orthorhombic Ti3Ru2OsP3 (Amm2, No. 38); r2SCAN+rVV10, harmonic; lowest Γ-point optical phonon frequency (r2SCAN, negative if imaginary) 59 cm-1; highest Γ-point phonon frequency without LO-TO splitting (r2SCAN) 416 cm-1; lowest phonon frequency at cell-doubling wave vectors from r2SCAN (negative values denote imaginary modes) 37 cm-1; r2SCAN imaginary soft-mode frequency (most negative value, 0 if none) 0 cm-1; phonon cutoff frequency from r2SCAN 440 cm-1; mode-averaged phonon frequency ω_avg from the r2SCAN meta-GGA 234 cm-1
orthorhombic Ni3Ge (Pmmn, No. 59); r2SCAN, harmonic; lowest Γ-point optical phonon frequency (r2SCAN, negative if imaginary) 113 cm-1; highest Γ-point phonon frequency without LO-TO splitting (r2SCAN) 298 cm-1; lowest phonon frequency at cell-doubling wave vectors from r2SCAN (negative values denote imaginary modes) 38 cm-1; r2SCAN imaginary soft-mode frequency (most negative value, 0 if none) 0 cm-1; phonon cutoff frequency from r2SCAN 298 cm-1; mode-averaged phonon frequency ω_avg from the r2SCAN meta-GGA 189 cm-1
LuTaN2 (P63/mmc); r2SCAN, harmonic; lowest Γ-point optical phonon frequency (r2SCAN, negative if imaginary) 87 cm-1; highest Γ-point phonon frequency without LO-TO splitting (r2SCAN) 677 cm-1; lowest phonon frequency at cell-doubling wave vectors from r2SCAN (negative values denote imaginary modes) 54 cm-1; r2SCAN imaginary soft-mode frequency (most negative value, 0 if none) 0 cm-1; phonon cutoff frequency from r2SCAN 677 cm-1; mode-averaged phonon frequency ω_avg from the r2SCAN meta-GGA 359 cm-1
tetragonal Ta4PtP (P4/mcc, No. 124), element: Pt; r2SCAN, harmonic; lowest Γ-point optical phonon frequency (r2SCAN, negative if imaginary) 65 cm-1; highest Γ-point phonon frequency without LO-TO splitting (r2SCAN) 384 cm-1; lowest phonon frequency at cell-doubling wave vectors from r2SCAN (negative values denote imaginary modes) 30 cm-1; r2SCAN imaginary soft-mode frequency (most negative value, 0 if none) 0 cm-1; phonon cutoff frequency from r2SCAN 384 cm-1; mode-averaged phonon frequency ω_avg from the r2SCAN meta-GGA 160 cm-1
cubic CsNiF3 (cesium nickel trifluoride) (Pm-3m, No. 221); harmonic phonons (r2SCAN, with PBEsol+U's Born charges); lowest Γ-point optical phonon frequency (r2SCAN, negative if imaginary) 133 cm-1; highest Γ-point phonon frequency without LO-TO splitting (r2SCAN) 292 cm-1; lowest phonon frequency at cell-doubling wave vectors from r2SCAN (negative values denote imaginary modes) 87 cm-1; r2SCAN imaginary soft-mode frequency (most negative value, 0 if none) 0 cm-1; phonon cutoff frequency from r2SCAN 415 cm-1; mode-averaged phonon frequency ω_avg from the r2SCAN meta-GGA 212 cm-1
Sc2Nb2AlC3 (P63/mmc), element: Al; r2SCAN, harmonic; lowest Γ-point optical phonon frequency (r2SCAN, negative if imaginary) 42 cm-1; highest Γ-point phonon frequency without LO-TO splitting (r2SCAN) 668 cm-1; lowest phonon frequency at cell-doubling wave vectors from r2SCAN (negative values denote imaginary modes) 28 cm-1; r2SCAN imaginary soft-mode frequency (most negative value, 0 if none) 0 cm-1; phonon cutoff frequency from r2SCAN 674 cm-1; mode-averaged phonon frequency ω_avg from the r2SCAN meta-GGA 352 cm-1
monoclinic LiSi3As3 (C2/m, No. 12), element: Li; r2SCAN+rVV10, harmonic; lowest Γ-point optical phonon frequency (r2SCAN, negative if imaginary) 49 cm-1; highest Γ-point phonon frequency without LO-TO splitting (r2SCAN) 539 cm-1; lowest phonon frequency at cell-doubling wave vectors from r2SCAN (negative values denote imaginary modes) 17 cm-1; r2SCAN imaginary soft-mode frequency (most negative value, 0 if none) 0 cm-1; phonon cutoff frequency from r2SCAN 539 cm-1; mode-averaged phonon frequency ω_avg from the r2SCAN meta-GGA 254 cm-1
cubic magnesium dioxide; r2SCAN, harmonic; lowest Γ-point optical phonon frequency (r2SCAN, negative if imaginary) 227 cm-1; highest Γ-point phonon frequency without LO-TO splitting (r2SCAN) 909 cm-1; lowest phonon frequency at cell-doubling wave vectors from r2SCAN (negative values denote imaginary modes) 163 cm-1; r2SCAN imaginary soft-mode frequency (most negative value, 0 if none) 0 cm-1; phonon cutoff frequency from r2SCAN 909 cm-1; mode-averaged phonon frequency ω_avg from the r2SCAN meta-GGA 425 cm-1
rhombohedral CsSr2As (R-3m, No. 166); r2SCAN+rVV10, harmonic; lowest Γ-point optical phonon frequency (r2SCAN, negative if imaginary) 10 cm-1; highest Γ-point phonon frequency without LO-TO splitting (r2SCAN) 150 cm-1; lowest phonon frequency at cell-doubling wave vectors from r2SCAN (negative values denote imaginary modes) 5 cm-1; r2SCAN imaginary soft-mode frequency (most negative value, 0 if none) 0 cm-1; phonon cutoff frequency from r2SCAN 165 cm-1; mode-averaged phonon frequency ω_avg from the r2SCAN meta-GGA 86 cm-1
rhombohedral InSnF6 (R-3, No. 148); r2SCAN, harmonic; lowest Γ-point optical phonon frequency (r2SCAN, negative if imaginary) 80 cm-1; highest Γ-point phonon frequency without LO-TO splitting (r2SCAN) 424 cm-1; lowest phonon frequency at cell-doubling wave vectors from r2SCAN (negative values denote imaginary modes) -326 cm-1; r2SCAN imaginary soft-mode frequency (most negative value, 0 if none) -326 cm-1; phonon cutoff frequency from r2SCAN 467 cm-1
HfTaWB2 (P4/mbm); r2SCAN, harmonic; lowest Γ-point optical phonon frequency (r2SCAN, negative if imaginary) 130 cm-1; highest Γ-point phonon frequency without LO-TO splitting (r2SCAN) 607 cm-1; lowest phonon frequency at cell-doubling wave vectors from r2SCAN (negative values denote imaginary modes) 87 cm-1; r2SCAN imaginary soft-mode frequency (most negative value, 0 if none) 0 cm-1; phonon cutoff frequency from r2SCAN 607 cm-1; mode-averaged phonon frequency ω_avg from the r2SCAN meta-GGA 315 cm-1
tetragonal SiO2 (silicon dioxide) (I-42d, No. 122); r2SCAN, harmonic; lowest Γ-point optical phonon frequency (r2SCAN, negative if imaginary) 143 cm-1; highest Γ-point phonon frequency without LO-TO splitting (r2SCAN) 1130 cm-1; lowest phonon frequency at cell-doubling wave vectors from r2SCAN (negative values denote imaginary modes) 37 cm-1; r2SCAN imaginary soft-mode frequency (most negative value, 0 if none) 0 cm-1; phonon cutoff frequency from r2SCAN 1236 cm-1; mode-averaged phonon frequency ω_avg from the r2SCAN meta-GGA 568 cm-1 [expt.: SiO2 (rutile (stishovite), P42/mnm): highest zone-centre phonon 967 cm⁻¹ (Raman scattering)]